Computed values

rock-salt GaN was studied in revTPSS, where its volume equals 9.5 Å³ per atom. When GaN (P63mc) is measured, the volume is 11.52 Å³/atom (diffraction).
Within PBE, Na2SrSnO4 (space group P-6m2, No. 187) (-0.8% axial strain in the [0001] direction) is found to have a volume of 16.5 Å³ per atom.
Bi3InS3Se3 (space group R3m, No. 160) was studied in PET-MAD-S 1.6+D3(BJ) (machine-learned potential), where its volume equals 26.4 Å³ per atom.
Within PBEsol, ZrSe2 (space group P21/c, No. 14) is found to have a volume of 22.7 Å³ per atom.
Within PBEsol, Sc2AlAs3 (space group P-6m2, No. 187) is found to have a volume of 19.7 Å³ per atom.
B2 LaMg (space group Pm-3m) was studied in r2SCAN, where its volume equals 31.4 Å³ per atom. In experiments on LaMg (Pm-3m), the volume is 31.17 Å³/atom (diffraction).
Within LDA, Si2N2O (space group Cmc21, No. 36) (+1% axial strain in the [100] direction) is found to have a volume of 11.9 Å³ per atom. In the lab, unstrained Si2N2O (Cmc21) shows a volume of 11.76 Å³/atom (diffraction).
Within PBE, L10 NiFe (space group P4/mmm) is found to have a volume of 11.5 Å³ per atom. When it is measured, the volume is 11.49 Å³/atom (diffraction).
Within rev-vdW-DF2, InBNP (space group Pmm2) is found to have a volume of 18.0 Å³ per atom.
tetragonal SrRuO3 (space group I4/mcm, No. 140) (+1% axial strain in the [001] direction) was studied in PBE, where its volume equals 12.5 Å³ per atom. Experimentally, unstrained SrRuO3 (Pnma) has a volume of 12.08 Å³/atom (diffraction).
PtSe (space group P42/m, No. 84) was studied in PBEsol, where its volume equals 19.5 Å³ per atom.
PtPdSi2 (space group Pmc21, No. 26) ((010) in-plane biaxial strain of +3.6%) was studied in r2SCAN, where its volume equals 15.5 Å³ per atom.
AlSb (space group F-43m, No. 216) was studied in PBE, where its volume equals 30.1 Å³ per atom. Measurements on AlSb (F-43m) find a volume of 28.86 Å³/atom (diffraction).
Within PBE, HfTiO4 (space group I-4m2) (-0.8% biaxial strain in the (001) plane) is found to have a volume of 12.7 Å³ per atom.
MnCd3SeTe3 (space group Amm2, No. 38) (pressurized to 4 GPa) was studied in PBEsol, where its volume equals 29.2 Å³ per atom.
Within PBE+D3(BJ), diamond-cubic Ge (space group Fd-3m, No. 227) (pressurized to 8 GPa) is found to have a volume of 21.1 Å³ per atom. In experiments on Ge (Fd-3m) at ambient pressure, the volume is 22.63 Å³/atom (298 K, diffraction).
FeSn2 (space group Fmmm, No. 69) (-2% axial strain in the [001] direction) was studied in SevenNet-0 (machine-learned potential), where its volume equals 18.5 Å³ per atom. In experiments on unstrained FeSn2 (I4/mcm), the volume is 18.97 Å³/atom (diffraction).
LaSc2S4I (space group P4/mmm, No. 123) was studied in r2SCAN, where its volume equals 30.8 Å³ per atom.
Within Tersoff (force field), SiGe (space group Pmma, No. 51) ((001) in-plane biaxial strain of -0.5%) is found to have a volume of 21.2 Å³ per atom.
Within GFN1-xTB (tight binding), CoNi3GeSi3 (space group Pm) (+2% biaxial strain in the (010) plane) (remark: doubtful: it relaxed to a cell whose proportions differ from the given one's by over 8%) is found to have a volume of 13.4 Å³ per atom.
PdCo2Si6 (space group P-3m1, No. 164) was studied in PET-OMat-S (machine-learned potential), where its volume equals 13.9 Å³ per atom.
KBiHf2O6 (space group Pmm2, No. 25) (+3% axial strain in the [010] direction) was studied in PBE, where its volume equals 14.6 Å³ per atom.
Within SevenNet-0 (machine-learned potential), wurtzite ZnO is found to have a volume of 12.4 Å³ per atom. In experiments on ZnO (P63mc), the volume is 11.90 Å³/atom (298 K, diffraction).
diamond cubic Sn was studied in r2SCAN, where its volume equals 35.4 Å³ per atom. Experimentally, it has a volume of 34.19 Å³/atom (diffraction).